Calculated properties

rock-salt BaSe in #225 by HSE06+D3 → unit-cell edge length a 6.524 Å [lab value: a = 6.59 Å (powder, X-ray diffraction)]
Pb4(BO3)2(SO4) in P21/c by rVV10 → V/N 15.0 Å³/atom [lab value: volume 14.55 Å³/atom (294 K, diffraction)]
CaGa2O4 in Pna21 by BLYP → V/N 14.0 Å³/atom [lab value: volume 12.69 Å³/atom (diffraction)]
9R-BaRuO3 in #166 by BLYP (remark: without LO-TO splitting) → ω_max(Γ) 594 cm^-1 [lab value: highest zone-centre phonon 625 cm⁻¹ (9-layer polytype, single crystal, 300 K, Raman scattering)]
O'3-NaNiO2 in C2/m by r2SCAN meta-GGA → bulk modulus B_0 131 GPa [lab value: bulk modulus 119.6 GPa (monoclinic Jahn-Teller distorted layered, 290 K, high-pressure neutron powder diffraction)]
farringtonite (Mg3(PO4)2) by r²SCAN+rVV10 → formation enthalpy -2.89 eV per atom [lab value: formation enthalpy -3780.7 kJ/mol (farringtonite, 298 K)]
Cu3PS4 in Pmn21 by LAK → calculated smallest direct gap 1.62 eV
BaCu2GeS4 in #152 by MS2 → formation enthalpy -0.85 eV per atom
orthorhombic PtSi in Pnma by HSE06 hybrid DFT → formation enthalpy -0.77 eV per atom [lab value: formation enthalpy -120 kJ/mol (298.15 K)]
siderite (FeCO3) in #167 by DFT (PBE) → total (electronic + ionic) dielectric constant 13.2 [lab value: static permittivity 7 (siderite, mineral, radio to microwave frequency)]
perovskite SrGeO3 by r²SCANh → formation enthalpy -2.45 eV per atom
ZrSe3 in #11 by DFT (PBEsol) → V/N 23.4 Å³/atom [lab value: volume 23.74 Å³/atom (diffraction)]
Ba2BiInSe5 in #36, r2SCAN+rVV10 optimized structure by TASK → calculated electronic band gap 2.02 eV [lab value: band gap 1.4 eV]
double perovskite Ba2ZnWO6, single point on the r2SCAN geometry by CAM-B3LYP → calculated smallest direct gap 7.72 eV
sulvanite Cu3NbS4 in P-43m, on the r2SCAN structure by r²SCANh → calculated electronic band gap 2.48 eV
vacancy-ordered double perovskite Rb2SnBr6 in Fm-3m, on the r2SCAN+rVV10 structure by evGW0 → calculated electronic band gap 3.79 eV